DFT results

formula & space group & case & method & remark & result & experiment \\
\hline
MoNb₄Ge₂P & I4/mcm & - & r²SCAN & - & density 8.45 g/cm³; energy above competing phases 46 meV/atom; cohesive energy 5.89 eV/atom; states at Fermi level 0.51 per eV per atom & - \\
BiTlSe₂ & Fd-3m & - & r²SCAN & - & net magnetic moment 0.0 μB per atom & - \\
Mn₄La₂BaAs₄O₂ & I4/mmm & - & r²SCAN & - & bulk modulus 63 GPa & - \\
SnNiO₃ & R3c & - & r2SCAN+U & - & bulk modulus 195 GPa & - \\
(111) L12 InMg₃ surface & Pm-3m & - & r²SCAN & - & surface energy 0.6 J/m² & - \\
Tm(OH)2Cl & Pnma & - & HSE06 & 4f levels left out & calculated least direct gap 6.31 eV & - \\
K2CuHgSiAs3 & Pm & (11-1) surface & r2SCAN+rVV10 & - & surface energy 0.4 J/m² & - \\
GaInO₃ & R-3 & - & r²SCAN & - & formation energy -1.9 eV per atom & - \\
OsFeCa₂O₆ & P2₁/c & - & r2SCAN+U & - & net magnetic moment 0.0 μB per atom & - \\
GeTe & Pnma & - & r2SCAN+rVV10 & - & bulk modulus 25 GPa & GeTe (R3m): bulk modulus = 36.7 GPa (resonant ultrasound spectroscopy at room temperature) \\
MgCu3 & P63/mmc & - & r2SCAN, Reuss's bound at 300 K & - & Reuss bulk modulus at 300 K by r2SCAN 98.5 GPa & - \\
PbIn2S4 & Pnma & - & r2SCAN+rVV10 & - & formation energy -0.8 eV per atom & - \\
TiCr₃O₆ & P1 & - & r2SCAN+U & - & net magnetic moment 0.2 μB per atom & - \\
InNd₄K₃Te₈ & R-3m & temperature: 500 & Boltzmann equation in r2SCAN+rVV10 & - & mean lattice thermal conductivity at 500 K by the Boltzmann equation in r2SCAN 0.81 W/(m K); lattice thermal conductivity in its worst direction at 500 K by the Boltzmann equation in r2SCAN 0.63 W/(m K); ratio of the best direction's lattice thermal conductivity to the worst's at 500 K by the Boltzmann equation in r2SCAN 1.41; mean width of the phonons, as a share of their frequency, at 500 K by the Boltzmann equation in r2SCAN 5.48 % & - \\
Ti₅Si₃C & P6₃/mcm & - & phonons alone in r2SCAN, at 300 K & - & mean free path of electrons at 300 K in r2SCAN, with any correction for spin-orbit coupling 2.9 nm; phonon-limited resistivity at 300 K in r2SCAN, with any correction for spin-orbit coupling 60.80 μΩ cm & - \\
L12 Pd₃Fe & - & - & r²SCAN & - & formation energy -0.2 eV per atom & formation enthalpy = -63.99 kJ/mol (high-temperature direct synthesis calorimetry) \\
Ge₂Se₃ & R-3m & - & r2SCAN+rVV10 & - & plasma frequency along a 4.18 eV; plasma frequency along b 4.18 eV; plasma frequency along c 2.78 eV; highest plasma frequency of any direction 4.18 eV & - \\
YCa₂SiO & Pnma & - & r²SCAN & - & density 3.46 g/cm³; energy above competing phases 155 meV/atom; cohesive energy 4.68 eV/atom; states at Fermi level 0.64 per eV per atom & - \\
SnBi2Sb2 & R-3m & (01-12) surface & r2SCAN+rVV10 & - & work function 4.2 eV & - \\
Re₂VTa₂ & I4/mmm & - & r²SCAN & - & formation energy -0.4 eV per atom & - \\
YSbO₄ & C2/c & - & HSE06 & - & calculated band gap 4.1 eV & - \\
Rb2Au5In8 & P-3m1 & - & r²SCAN & - & volume 28 Å³ per atom & - \\
(10-11) WB surface & P6₃/mmc & - & r²SCAN & - & surface energy 1.7 J/m² & - \\
Te₃O₈ & C2 & - & HSE06 & - & formation energy -0.8 eV per atom & - \\